{"formula": "Fe2B2O5", "sg": "P-1", "xc": "LAK", "spin moment of Fe [μB]": 3.42}
{"formula": "ZnSc2S4 thiospinel", "experiment": "a = 10.483 Å (spinel)", "xc": "BEEF-vdW", "lattice constant a [Å]": 10.577}
{"formula": "1T-CrTe2", "xc": "PBE+D3", "remark": "D3 may have made this false", "formation energy [eV per atom]": -0.25}
{"formula": "phenacite-type Li2MoO4", "experiment": "formation enthalpy = -1521 kJ/mol (hexagonal)", "xc": "B3LYP", "formation energy [eV per atom]": -2.42}
{"formula": "lithium barium gallium selenide LiBa4Ga5Se12", "sg": "No. 114", "case": "geometry from r2SCAN plus rVV10 nonlocal correlation", "xc": "CAM-B3LYP", "calculated least direct gap [eV]": 5.56}
{"formula": "γ-Ge3N4", "sg": "Fd-3m", "experiment": "bulk modulus = 295 GPa (γ, spinel, equation of state)", "xc": "LAK", "bulk modulus [GPa]": 233}
{"formula": "rock-salt TaC", "experiment": "shear modulus = 220 GPa (B1, 300 K), Young's modulus = 538 GPa (polycrystal, 298 K, C/Ta 0.994, adjusted to zero porosity), Poisson's ratio = 0.24 (298 K), C11 = 595 GPa (B1, single crystal, ultrasonics), C12 = 150 GPa (B1, single crystal, neutron data)", "xc": "HSE06+D3", "isotropic shear modulus [GPa]": 266, "isotropic Young's modulus [GPa]": 645, "isotropic Poisson's ratio": 0.213, "elastic constant C11 [GPa]": 878, "elastic constant C12 [GPa]": 124, "elastic constant C13 [GPa]": 124}
{"formula": "ytterbium titanium oxide Yb2Ti2O7", "sg": "No. 227", "xc": "revPBE+D3", "elastic constant C33 [GPa]": 319, "elastic constant C44 [GPa]": 91.4, "elastic constant C66 [GPa]": 91.4}
{"formula": "beta-FeB", "sg": "No. 62", "experiment": "a = 5.51, b = 2.95, c = 4.06 Å (powder, room-temperature XRD, on the paper's own axes)", "xc": "B3LYP", "lattice constant a [Å]": 5.722, "lattice constant b [Å]": 2.973, "lattice constant c [Å]": 4.261}
{"formula": "BiSeI", "sg": "Pnma", "experiment": "band gap = 1.31 eV (single crystal, optical measurement)", "xc": "r²SCAN0", "calculated band gap [eV]": 3.12}
{"formula": "wurtzite-stannite Cu2CdGeS4", "xc": "BEEF-vdW", "formation energy [eV per atom]": -0.42}
{"formula": "cesium dysprosium cadmium selenide CsDyCdSe3", "sg": "No. 63", "xc": "BLYP", "formation energy [eV per atom]": -1.41}
{"formula": "cubic CsPbCl3", "experiment": "bulk modulus = 20.5 GPa (cubic perovskite, 323 K, adiabatic, from single-crystal constants, pulse ultrasonic elastic constants)", "xc": "MS2", "bulk modulus [GPa]": 25}
{"formula": "europium gallium selenide EuGa2Se4", "sg": "No. 70", "experiment": "volume = 26.18 Å³/atom (diffraction)", "xc": "revPBE+D3", "volume [Å³ per atom]": 25.2}
{"formula": "kieserite-type FeSO4·H2O", "xc": "LAK", "isotropic shear modulus [GPa]": 22.6, "isotropic Young's modulus [GPa]": 59.6, "isotropic Poisson's ratio": 0.317, "elastic constant C11 [GPa]": 128, "elastic constant C12 [GPa]": 62.3, "elastic constant C13 [GPa]": 37.4}
{"formula": "Heusler Ni2NbGa", "sg": "No. 225", "experiment": "a = 5.958 Å (Cu2MnAl type)", "xc": "r²SCAN+D3", "lattice constant a [Å]": 5.904}
{"formula": "lithium gadolinium fluoride LiGdF4", "sg": "No. 88", "experiment": "bulk modulus = 76 GPa (Birch-Murnaghan fit)", "xc": "PBE+D3", "bulk modulus [GPa]": 80}
{"formula": "matlockite-type PbBrF", "xc": "optB86b-vdW", "elastic constant C33 [GPa]": 46.7, "elastic constant C44 [GPa]": 20.8, "elastic constant C66 [GPa]": 30.6}
{"formula": "half-Heusler HfPdSn", "sg": "F-43m", "experiment": "volume = 20.83 Å³/atom (diffraction)", "xc": "DFT-LDA", "volume [Å³ per atom]": 20.1}
{"formula": "rutile TiO2", "experiment": "shear modulus = 110 GPa (rutile, 298 K), Young's modulus = 283 GPa (rutile, ceramic), Poisson's ratio = 0.28 (296 K, purity 99.6%, sample density 4.01 g/cm3), C11 = 273 GPa (rutile, single crystal, 293 K), C12 = 177 GPa (rutile, 298 K), C13 = 149 GPa (rutile, single crystal, 293 K)", "xc": "revTPSS", "isotropic shear modulus [GPa]": 108, "isotropic Young's modulus [GPa]": 279, "isotropic Poisson's ratio": 0.289, "elastic constant C11 [GPa]": 267, "elastic constant C12 [GPa]": 191, "elastic constant C13 [GPa]": 157}
{"formula": "Fe2GeO4", "sg": "No. 227", "xc": "optB86b-vdW", "magnetic moment [μB per atom]": 1.14}
{"formula": "rubidium terbium selenide RbTbSe2", "sg": "No. 166", "xc": "HSE06+D3", "remark": "4f levels left out", "calculated band gap [eV]": 2.59}
{"formula": "rock-salt NaBr", "case": "geometry from r2SCAN plus rVV10 nonlocal correlation", "experiment": "electronic permittivity = 2.64 (low temperature)", "xc": "GGA-PBEsol", "remark": "on the structure from r²SCAN+rVV10", "electronic permittivity": 2.96}
{"formula": "trippkeite CuAs2O4", "xc": "B3LYP", "formation energy [eV per atom]": -1.14}